First-principles data

Mg2LaTaO6 in R3 / MACE-MPA-0 (machine-learned potential) / G_VRH: 57.58 GPa / polycrystalline Young's modulus (Hill): 148.4 GPa / elastic tensor component C11: 215.8 GPa / elastic tensor component C12: 93.45 GPa / elastic tensor component C13: 61.93 GPa / elastic tensor component C33: 195.0 GPa
CO2 in C2/c, 1.5 GPa / LDA / directional harmonic mean hole mass ⟨1/m_h*⟩⁻¹: 2.484 m₀
In3AlAs4 in Pm, P1 order with 42% unlike pairs / LDA (remark: doubtful: it includes the strain energy of another functional's geometry) / total energy with respect to the Cm-ordered phase: -2.477 meV atom⁻¹
ordered Mg0.5Cd0.5TlF3 in P4/mmm, 6 GPa / GGA-PBEsol / mean atomic volume: 14.3 Å³/atom
gamma-CuI in F-43m / GGA-PBEsol / mean atomic volume: 26.7 Å³/atom [measured: volume = 29.08 Å³/atom (diffraction)]
TlCrIO6 in C2, spins parallel / PBEsol+U / magnetic moment per atom: 0.22 μB/atom
HgAgSI in Pmma, (001) in-plane biaxial strain of +1.6% / r²SCAN / lattice parameter a: 10.46 Å / b: 4.729 Å / cell parameter along the c axis: 9.743 Å / density: 6.441 g cm⁻³ / mean distance to the closest neighbouring atom: 2.587 Å / minimum first-shell coordination distance d_min of S: 2.395 Å [measured: HgAgSI (Pmma): a = 10.159, b = 4.647, c = 9.849 Å (on the paper's own axes); unstrained HgAgSI (high-temperature orthorhombic): density = 6.7 g/cm³ (X-ray density)]
UFe2P2 in P4/nmm / LDA / density of electronic states g(E) within roughly 0.2 eV on either side of the Fermi level: 1.179 states/eV per atom / max. atomic spin moment m_s: 0.001 μ_B
MgC2 in P42/mnm, +3% biaxial strain in the (100) plane / HSE06 / computed E_g (direct): 4.032 eV / strain energy E_s: 5.373 meV atom⁻¹ / avg. in-plane stress (+ = tension): 2.230 GPa
SnAuNi in F-43m / SevenNet-0 (machine-learned potential) (remark: without LO-TO splitting) / highest-frequency Γ mode without LO–TO splitting: 152 cm⁻¹
BiAlCa2O6 in Fm-3m / HSE06 / mean atomic volume: 12.0 Å³/atom
TiO2 in Fd-3m / rigid-ion Morse (force field) / mean atomic volume: 23.3 Å³/atom [measured: TiO2 (P42/mnm): volume = 10.41 Å³/atom (diffraction)]
ordered Sc3Sn0.5Ge0.5S2 in C2/m, ε_[010] = -2%, uniaxial / GGA-PBEsol / mean atomic volume: 18.6 Å³/atom
InYCO in P6_3mc / GGA-PBEsol (remark: without LO-TO splitting) / highest-frequency Γ mode without LO–TO splitting: 561 cm⁻¹
SnPt6Nb in P4/mmm / optB88-vdW / density of electronic states g(E) within roughly 0.2 eV on either side of the Fermi level: 0.688 states/eV per atom
RbCs2AsF6 in Fm-3m / GW (G₀W₀@PBEsol) / onset energy of strong light absorption (abs. coeff. 10/μm): 6.909 eV / reflectance at 589 nm: 4.556 % / refractive index at 589 nm: 1.543 / optical extinction coefficient at a wavelength of 589 nm: 0.000 / refractive index at 193 nm: 1.829 / optical extinction coefficient at a wavelength of 193 nm: 0.000
Fe5Sn4Si in P4/mmm / PET-OMat-S (machine-learned potential) (remark: without LO-TO splitting) / highest-frequency Γ mode without LO–TO splitting: 300 cm⁻¹
YB6 in Pm-3m, (110) in-plane biaxial strain of +2% / HSE12s / density of electronic states g(E) within roughly 0.2 eV on either side of the Fermi level: 0.110 states/eV per atom
ZnMn3Ca4 in Pmm2 / r²SCAN / distance from Zn to its farthest first-shell neighbor: 2.666 Å
SnBi2Zr3 in Cmcm / HSE06 (remark: without LO-TO splitting) / highest-frequency Γ mode without LO–TO splitting: 200 cm⁻¹
As8Te3 in R-3m / r²SCAN+D3(BJ) / lattice parameter a: 3.883 Å / cell parameter along the c axis: 61.02 Å / density: 6.142 g cm⁻³ / mean distance to the closest neighbouring atom: 2.676 Å / minimum first-shell coordination distance d_min of Te: 2.780 Å / distance from Te to its farthest first-shell neighbor: 2.945 Å
Al3AgIn4 in P4/mmm / r²SCAN / bulk elastic modulus: 59 GPa
Ni2AgCu5 in C2/m / HSE03 / computed VBM–CBM gap: 0.00 eV
SnCoMnZr in F-43m / r²SCAN / G_VRH: 105.4 GPa / polycrystalline Young's modulus (Hill): 263.9 GPa / elastic tensor component C11: 319.8 GPa / elastic tensor component C12: 105.7 GPa / elastic tensor component C44: 104.4 GPa